At the optB88-vdW level, YAgCu (I4mm) shows a V/N of 19.4 A^3/atom.
According to DFT (r2SCAN), FrInO2 (francium indium oxide) (I-42d) ([100] axis strained uniaxially by +1%) has a V/N of 21.9 A^3/atom.
According to DFT (PBEsol), GaAlSb2 (gallium aluminum antimonide) (R3m) (biaxially strained by -1.2% in the (0001) plane) has a V/N of 28.3 A^3/atom.
According to DFT (PBEsol), Al3P2As (P-4m2) (at a pressure of 3 GPa) has a V/N of 20.5 A^3/atom.
At the MACE-MPA-0 (machine-learned potential) level, Ti3Mg2 intermetallic (R-3m) shows a V/N of 19.0 A^3/atom.
At the DFT (PBEsol) level, PbAg2S2 (P-3m1) shows a V/N of 21.3 A^3/atom.
According to HISS, HfZr3Au2 (P4mm) has a V/N of 21.0 A^3/atom.
According to DFT (r2SCAN), chalcopyrite zinc tin nitride (biaxially strained by +1% in the (001) plane) has a V/N of 13.6 A^3/atom.
At the PET-OMAD-S+D3(BJ) (machine-learned potential) level, cassiterite (stannic oxide) shows a V/N of 12.0 A^3/atom. As measured, it has a volume of 11.92 Å³/atom (diffraction).
At the WC level, AuAgF6 (gold silver fluoride) (R-3) (remark: doubtful: it relaxed to a cell whose proportions differ from the given one's by over 8%) shows a V/N of 13.8 A^3/atom.
At the PET-MAD-S 1.6 (machine-learned potential) level, gallium bismuthide (Fm-3m) shows a V/N of 26.1 A^3/atom.
According to hybrid DFT (HSE06), HfMn3CuZn (R3m) has a V/N of 13.0 A^3/atom.
At the DFT (LDA) level, CaScLi2Ga2 intermetallic (P-3m1) (biaxially strained by +4.5% in the (0001) plane) shows a V/N of 20.6 A^3/atom.
According to PET-OMAD-S (machine-learned potential), ZnGa2SnN4 (Pmm2) has a V/N of 12.4 A^3/atom.
According to DFT (r2SCAN), fluorite-type nickel disilicide (biaxially strained by +1.2% in the (111) plane) has a V/N of 13.2 A^3/atom. When unstrained NiSi2 (Fm-3m) is measured, the volume is 13.17 Å³/atom (diffraction).
At the Stillinger-Weber (force field) level, Cd4ZnSTe4 (R3m) shows a V/N of 30.9 A^3/atom.
At the MACE-MPA-0 (machine-learned potential) level, SnGeSeTe (P4mm) (at a pressure of 4.5 GPa) shows a V/N of 25.8 A^3/atom.
According to HSE03, RuZnGaAl intermetallic (F-43m) has a V/N of 14.0 A^3/atom.
At the r2SCAN+D3(BJ) level, InSiS3 (P-31m) (biaxially strained by -1% in the (0001) plane) shows a V/N of 21.4 A^3/atom.
According to DFT (r2SCAN), Li3ReO4 (lithium rhenium oxide) (I-42m) (at a pressure of 10 GPa) has a V/N of 9.4 A^3/atom.
According to r2SCAN+D3(BJ), ZrTiTe4 (zirconium titanium telluride) (C2/m) ([100] axis strained uniaxially by +1.2%) has a V/N of 29.2 A^3/atom.
According to PET-MAD-S 1.6+D3(BJ) (machine-learned potential), AsTeCl (P63mc) has a V/N of 26.8 A^3/atom.
According to DFT (PBEsol), YIn2BiSeS3 (Pm) has a V/N of 25.7 A^3/atom.
According to SG4, Ge3Si2C (P3m1) (biaxially strained by +1% in the (10-10) plane) has a V/N of 18.1 A^3/atom.